| Compound | Space group | Case | Method | Remark | Result | lab value |
|---|---|---|---|---|---|---|
| Sn$_{4}$Hg$_{6}$Cs$_{3}$F$_{23}$ | C2/m | - | r2SCAN | - | calculated Kane energy parameter of the lowest vertical band-to-band transition 2.32 eV | - |
| Cs2CeS3 | Cmc21 | - | HSE06 | - | calculated min. direct gap 2.34 eV | - |
| NbO$_{3}$CN | Cm | - | r2SCAN | - | optical permittivity ε$_{opt}$ 3.81; minimum optical vibrational frequency 100 cm-1; highest Γ-point phonon frequency including LO–TO splitting 2388 cm-1; total bandwidth of hyperbolic dispersion 712 cm-1 | - |
| Hf$_{2}$NbS$_{6}$H | Cm | - | HSE06 | - | calculated min. direct gap 1.02 eV | - |
| H3AsO3 | R-3 | - | G0W0 with the Bethe-Salpeter equation (from r2SCAN) | estimated for the indirect exciton, with the direct one at 5.91 eV | calculated optical gap E$_{opt}$ from G_0W_0 plus the Bethe-Salpeter equation 5.80 eV | - |
| BaLi$_{2}$SiS$_{4}$ | I-42m | temperature: 300 | Boltzmann equation in r2SCAN | - | orientationally averaged κ$_{lat}$ at room temperature from r2SCAN 3.16 W m-1 K-1; lattice contribution to the thermal conductivity along the least conducting axis at room temperature, calculated by solving the BTE with the r²SCAN functional 2.96 W m-1 K-1; lattice thermal conductivity anisotropy ratio κ$_{max}$/κ$_{min}$ at room temperature (BTE, r2SCAN) 1.10; average frequency-normalised phonon linewidth at room temperature (Boltzmann transport, r2SCAN) 2.6 %; coherence fraction κ$_{C}$/(κ$_{P}$ + κ$_{C}$) at room temperature from r2SCAN BTE calculations 5 % | - |
| Zn$_{2}$NF | Pmc2$_{1}$ | - | HSE06 | - | calculated min. direct gap 2.65 eV | - |
| rutile TiO$_{2}$ | P4$_{2}$/mnm | temperature: 300 | Boltzmann equation in r2SCAN | - | average frequency-normalised phonon linewidth at room temperature (Boltzmann transport, r2SCAN) 20.3 % | - |
| TlIF$_{4}$ | Immm | - | HSE06 | - | calculated band gap 3.68 eV | - |
| CsIF | I4/mmm | - | HSE06 | - | calculated band gap 2.79 eV | - |
| ordered Rb$_{0.5}$Na$_{0.5}$MgF$_{3}$ | Cmcm | - | r2SCAN | - | E$_{form}$ -3.50 eV/atom | - |
| TlHo | Pm-3m | - | PBEsol, at 300 K with vibrations | - | PBEsol volume at room temperature including vibrational effects 25.96 A^3/atom | volume = 25.74 Å³/atom (diffraction) |